Computed values

Crystal	Symmetry	System	Functional	Remark	Result	measured
Cs6FeZnCl10	I-42m, no. 121	-	PET-OMat-S (machine-learned potential)	-	shear modulus (Hill average) 5.57 GPa; Young's modulus (Hill average) 14.28 GPa; elastic constant C11 15.01 GPa; elastic constant C12 7.41 GPa; elastic constant C13 9.03 GPa; elastic constant C33 18.02 GPa	-
B20 CoSi	P2_13, no. 198	-	PBEsol	-	shear modulus (Hill average) 128.5 GPa; Young's modulus (Hill average) 327.5 GPa; elastic constant C11 408.2 GPa; elastic constant C12 159.1 GPa; elastic constant C44 131.2 GPa	C11 354.3 GPa (single crystal, 6.5 K, sound velocities), C12 131.3 GPa (single crystal, 300 K), C44 115.9 GPa (single crystal, 300 K)
CdZnSn2Sb4	Ama2	-	MACE-MPA-0 (machine-learned potential)	-	shear modulus (Hill average) 10.23 GPa; Young's modulus (Hill average) 28.22 GPa; highest zone-centre vibration of the computed cell 190.3 cm⁻¹; energy relative to the I-4 order 20.51 meV/atom; Poisson's ratio (Hill average) 0.379; longitudinal speed of sound in a polycrystal 3.095 km/s	-
Ti3InN4	Pm-3m, no. 221	-	PET-OMat-S (machine-learned potential)	-	shear modulus (Hill average) 121.7 GPa; Young's modulus (Hill average) 310.6 GPa; elastic constant C11 407.6 GPa; elastic constant C12 142.8 GPa; elastic constant C44 115.1 GPa	-
Mg5Hg2SeTe6	Imm2, no. 44	-	PET-MAD-S 1.6+D3(BJ) (machine-learned potential)	-	shear modulus (Hill average) 13.57 GPa; Young's modulus (Hill average) 36.54 GPa; Poisson's ratio (Hill average) 0.346; longitudinal speed of sound in a polycrystal 3.397 km/s; transverse speed of sound in a polycrystal 1.648 km/s; elastic Debye temperature 172.9 K	-
ordered HgS0.5Se0.5	P3m1, no. 156	-	LDA	doubtful	shear modulus (Hill average) 14.57 GPa; Young's modulus (Hill average) 40.50 GPa; elastic constant C11 81.16 GPa; elastic constant C12 55.89 GPa; elastic constant C13 45.73 GPa; elastic constant C33 95.10 GPa	-
Cu	Fm-3m, no. 225	-	PET-OMat-S (machine-learned potential)	-	shear modulus (Hill average) 48.93 GPa; Young's modulus (Hill average) 132.0 GPa; elastic constant C11 177.9 GPa; elastic constant C12 128.9 GPa; elastic constant C44 77.53 GPa; Poisson's ratio (Hill average) 0.349	shear modulus 46 GPa (fcc), Young's modulus 123 GPa (approximate value), C11 168.4 GPa (cubic, single crystal, 298 K), C12 121 GPa (single crystal, 300 K), C44 75.8 GPa (fcc), Poisson's ratio 0.343 (A1 (fcc))
BiGa2N3	Imm2, no. 44	-	MACE-MPA-0+D3(BJ) (machine-learned potential)	doubtful: the cell is unstable against strain in DFT	shear modulus (Hill average) 41.73 GPa; Young's modulus (Hill average) 113.3 GPa; Poisson's ratio (Hill average) 0.358; longitudinal speed of sound in a polycrystal 4.915 km/s; transverse speed of sound in a polycrystal 2.311 km/s; elastic Debye temperature 322.6 K	-
InAlAsBi	Pm	-	PBE	-	shear modulus (Hill average) 21.69 GPa; Young's modulus (Hill average) 55.71 GPa; Poisson's ratio (Hill average) 0.284; longitudinal speed of sound in a polycrystal 3.558 km/s; transverse speed of sound in a polycrystal 1.954 km/s; elastic Debye temperature 206.2 K	-
SrIn2	P6/mmm, no. 191	-	PET-MAD-S 1.6 (machine-learned potential)	-	shear modulus (Hill average) 26.06 GPa; Young's modulus (Hill average) 62.23 GPa; elastic constant C11 98.04 GPa; elastic constant C12 18.92 GPa; elastic constant C13 21.38 GPa; elastic constant C33 30.68 GPa	-
rock-salt ScN	Fm-3m, no. 225	-	CHGNet 0.3.0 (machine-learned potential)	-	shear modulus (Hill average) 66.87 GPa; Young's modulus (Hill average) 177.5 GPa; elastic constant C11 240.6 GPa; elastic constant C12 136.7 GPa; elastic constant C44 79.16 GPa; Poisson's ratio (Hill average) 0.327	-
In3Sb2As	P3m1, no. 156	-	PBE	-	shear modulus (Hill average) 19.83 GPa; Young's modulus (Hill average) 50.97 GPa; elastic constant C11 68.95 GPa; elastic constant C12 27.49 GPa; elastic constant C13 21.77 GPa; elastic constant C33 76.47 GPa	-
Fe5W3	Im-3m, no. 229	-	PET-OMat-S (machine-learned potential)	-	shear modulus (Hill average) 56.61 GPa; Young's modulus (Hill average) 156.0 GPa; elastic constant C11 241.1 GPa; elastic constant C12 199.1 GPa; elastic constant C44 107.0 GPa	-
TiNbWN3	Pm, no. 6	-	MACE-MPA-0 (machine-learned potential)	-	shear modulus (Hill average) 146.8 GPa; Young's modulus (Hill average) 386.0 GPa; Poisson's ratio (Hill average) 0.315; longitudinal speed of sound in a polycrystal 7.370 km/s; transverse speed of sound in a polycrystal 3.832 km/s; elastic Debye temperature 589.7 K	-
CdS	F-43m, no. 216	on the lattice of CdSe	PBE+D3(BJ)	-	shear modulus (Hill average) 18.11 GPa; Young's modulus (Hill average) 45.36 GPa; elastic constant C11 45.58 GPa; elastic constant C12 23.01 GPa; elastic constant C44 24.87 GPa	unstrained CdS (P63mc): shear modulus 15 GPa, Young's modulus 42 GPa
ordered ZnSe0.5Te0.5	P3m1, no. 156	-	Stillinger-Weber (force field)	-	shear modulus (Hill average) 32.72 GPa; Young's modulus (Hill average) 86.14 GPa; elastic constant C11 132.3 GPa; elastic constant C12 63.27 GPa; elastic constant C13 49.14 GPa; elastic constant C33 118.8 GPa	-
Sr3NCl3	Pm-3m, no. 221	-	PET-OMat-S+D3(BJ) (machine-learned potential)	-	shear modulus (Hill average) 30.43 GPa; Young's modulus (Hill average) 74.57 GPa; elastic constant C11 112.1 GPa; elastic constant C12 11.83 GPa; elastic constant C44 21.51 GPa; Poisson's ratio (Hill average) 0.225	-
HfScW2Mo2	Imm2	-	PET-MAD-S 1.6 (machine-learned potential)	-	shear modulus (Hill average) 80.74 GPa; Young's modulus (Hill average) 208.1 GPa; Poisson's ratio (Hill average) 0.288; longitudinal speed of sound in a polycrystal 4.776 km/s; transverse speed of sound in a polycrystal 2.604 km/s; elastic Debye temperature 328.7 K	-
CoAg2Cu	P2/m, no. 10	-	EAM (force field)	-	shear modulus (Hill average) 42.83 GPa; Young's modulus (Hill average) 116.2 GPa; Poisson's ratio (Hill average) 0.357; longitudinal speed of sound in a polycrystal 4.472 km/s; transverse speed of sound in a polycrystal 2.110 km/s; elastic Debye temperature 289.3 K	-
HfWNi2	Pmmm, no. 47	-	SevenNet-l3i5 (machine-learned potential)	doubtful: it relaxed to a cell whose proportions differ from the given one's by over 8%	shear modulus (Hill average) 36.06 GPa; Young's modulus (Hill average) 101.3 GPa; Poisson's ratio (Hill average) 0.405; longitudinal speed of sound in a polycrystal 4.096 km/s; transverse speed of sound in a polycrystal 1.638 km/s; elastic Debye temperature 224.9 K	-
rock-salt HgTe	Fm-3m	started as R-3m	PET-OMat-S (machine-learned potential)	-	shear modulus (Hill average) 18.79 GPa; Young's modulus (Hill average) 50.22 GPa; energy relative to the P3221 structure 117.8 meV/atom; Poisson's ratio (Hill average) 0.337; longitudinal speed of sound in a polycrystal 2.854 km/s; transverse speed of sound in a polycrystal 1.416 km/s	HgTe (F-43m): shear modulus 14.6 GPa (290 K, Hill average from single-crystal stiffnesses), Young's modulus 39.4 GPa (290 K, Hill average from single-crystal stiffnesses), Poisson's ratio 0.35 (290 K, Hill average from single-crystal stiffnesses), longitudinal speed of sound 2.76 km/s (298 K)
La2CdGe	Amm2, no. 38	-	PET-OMAD-S (machine-learned potential)	-	shear modulus (Hill average) 16.69 GPa; Young's modulus (Hill average) 45.30 GPa; Poisson's ratio (Hill average) 0.357; longitudinal speed of sound in a polycrystal 3.323 km/s; transverse speed of sound in a polycrystal 1.567 km/s; elastic Debye temperature 172.4 K	-
YSc2N3	P-3m1, no. 164	-	MACE-MPA-0 (machine-learned potential)	-	shear modulus (Hill average) 145.7 GPa; Young's modulus (Hill average) 346.8 GPa; elastic constant C11 379.6 GPa; elastic constant C12 90.79 GPa; elastic constant C13 86.88 GPa; elastic constant C33 392.3 GPa	-
W6NiZn	Pm-3	-	PET-OMat-S (machine-learned potential)	-	shear modulus (Hill average) 85.88 GPa; Young's modulus (Hill average) 231.3 GPa; elastic constant C11 453.1 GPa; elastic constant C12 151.3 GPa; elastic constant C44 57.79 GPa	-
In2GaN3	P3m1	-	PET-OMat-S (machine-learned potential)	-	shear modulus (Hill average) 63.42 GPa; Young's modulus (Hill average) 163.6 GPa; elastic constant C11 226.4 GPa; elastic constant C12 83.62 GPa; elastic constant C13 70.51 GPa; elastic constant C33 268.3 GPa	-
Cs2AuInI6	P4/mmm	-	MACE-MPA-0 (machine-learned potential)	-	shear modulus (Hill average) 7.67 GPa; Young's modulus (Hill average) 20.15 GPa; elastic constant C11 39.17 GPa; elastic constant C12 13.73 GPa; elastic constant C13 11.92 GPa; elastic constant C33 19.36 GPa	-
YLaSi2O7	C2, no. 5	-	MACE-MPA-0 (machine-learned potential)	-	shear modulus (Hill average) 46.72 GPa; Young's modulus (Hill average) 124.1 GPa; Poisson's ratio (Hill average) 0.329; longitudinal speed of sound in a polycrystal 6.568 km/s; transverse speed of sound in a polycrystal 3.319 km/s; elastic Debye temperature 458.6 K	-
Ga3Al3As5Sb	P3m1	-	SevenNet-l3i5 (machine-learned potential)	-	shear modulus (Hill average) 27.83 GPa; Young's modulus (Hill average) 72.11 GPa; elastic constant C11 98.64 GPa; elastic constant C12 38.53 GPa; elastic constant C13 36.98 GPa; elastic constant C33 106.8 GPa	-
SrPbHf2O6	P4/mmm, no. 123	-	MACE-MPA-0 (machine-learned potential)	-	shear modulus (Hill average) 90.26 GPa; Young's modulus (Hill average) 229.7 GPa; elastic constant C11 324.8 GPa; elastic constant C12 92.87 GPa; elastic constant C13 89.64 GPa; elastic constant C33 320.0 GPa	-
ordered CuMnAs0.5P0.5	P4mm, no. 99	-	SevenNet-l3i5 (machine-learned potential)	not the ground state	shear modulus (Hill average) 43.82 GPa; Young's modulus (Hill average) 112.1 GPa; elastic constant C11 139.2 GPa; elastic constant C12 80.37 GPa; elastic constant C13 36.27 GPa; elastic constant C33 176.4 GPa	-
InSb-I	-	-	PBE	-	shear modulus (Hill average) 19.85 GPa; Young's modulus (Hill average) 50.60 GPa; elastic constant C11 55.11 GPa; elastic constant C12 28.46 GPa; elastic constant C44 25.94 GPa; Poisson's ratio (Hill average) 0.274	shear modulus 22.1 GPa (isotropic average of measured elastic constants), Young's modulus 61.9 GPa (zincblende, isotropic polycrystal average), C11 68.47 GPa (zincblende, 298 K), C12 36.6 GPa (single crystal), C44 30.2 GPa (single crystal, 300 K), Poisson's ratio 0.27 (sphalerite)
FeCoPt2	Cmmm	-	PET-OMat-S (machine-learned potential)	-	shear modulus (Hill average) 92.60 GPa; Young's modulus (Hill average) 226.5 GPa; Poisson's ratio (Hill average) 0.223; longitudinal speed of sound in a polycrystal 4.129 km/s; transverse speed of sound in a polycrystal 2.465 km/s; elastic Debye temperature 339.0 K	-